Crystal & Space group & System & Method & Remark & Result & measured \\
\hline
tantalum(IV) selenide & P$\bar{6}$m2 & shear strain of +5.4% between the [1$\bar{1}$00] and [0001] directions & DFT (LDA) & - & D(E) averaged from about 0.4 eV below to about 0.4 eV above E$_F$ 0.691 states/eV per atom & - \\
CsLiZrF6 & P312 & +3% biaxial strain in the (0001) plane & G0W0+BSE & - & binding energy of the first direct exciton 3.772 eV; optical gap (lowest bright exciton) 7.920 eV; index of refraction at 589 nm (excitons included) 1.446 & - \\
Np$_3$Tl & Pm$\bar{3}$m & - & DFT-r2SCAN & - & mean atomic volume 26.7 Å³/atom & volume = 26.16 Å³/atom (diffraction) \\
rutile tantalum(IV) oxide & - & ε$_{biax}$ = -2.4% in the (110) plane & PET-MAD-S 1.6 (machine-learned potential) & - & mean atomic volume 11.2 Å³/atom & unstrained TaO2 (I41/a): volume = 11.31 Å³/atom (diffraction) \\
Sn$_4$Se$_5$ & I4/m & - & revTPSS & - & D(E) averaged from about 0.2 eV below to about 0.2 eV above E$_F$ 0.497 states/eV per atom & - \\
Cs4CrS4 & I-42m & - & MGGAC & - & net spin moment 0.22 μB per atom & - \\
Ag$_2$CuAl$_4$ & R3m & ε$_{biax}$ = -1% in the (0001) plane & DFT-r2SCAN & doubtful & D(E) averaged from about 0.2 eV below to about 0.2 eV above E$_F$ 0.262 states/eV per atom & - \\
LuTi2Ir2 & I4/mmm & - & PET-OMat-S (machine-learned potential) & - & lowest optical phonon frequency at Γ (imaginary shown as negative) 64.99 cm⁻¹ & - \\
TaW$_6$Ti & P4/mmm & - & DFT-HSE06 & without LO-TO splitting & highest phonon wavenumber at q = 0 (without LO–TO splitting) 315 cm⁻¹ & - \\
MgYAu$_2$ & P4/mmm & - & PET-OMAD-S (machine-learned potential) & - & bulk modulus B$_0$ 82 GPa & - \\
TaMo$_2$S$_3$Se$_3$ & Cm & ε$_{biax}$ = +1% in the (001) plane & rev-vdW-DF2 & - & mean atomic volume 19.8 Å³/atom & - \\
C$_2$H$_8$N$_2$ & P2$_1$/c & - & HSE06+D3 & - & calculated direct band gap 5.792 eV & - \\